Benchmark for Cu2Sc2O5 (Pna21)

Volume. In the lab it is 11.26 Å³/atom (diffraction). Calculations give 11.21 Å³/atom with r²SCAN, 11.22 Å³/atom with HSE, 11.11 Å³/atom with r2SCAN+U+rVV10, 11.09 Å³/atom with GGA-PBEsol and 11.22 Å³/atom with r2SCAN+U.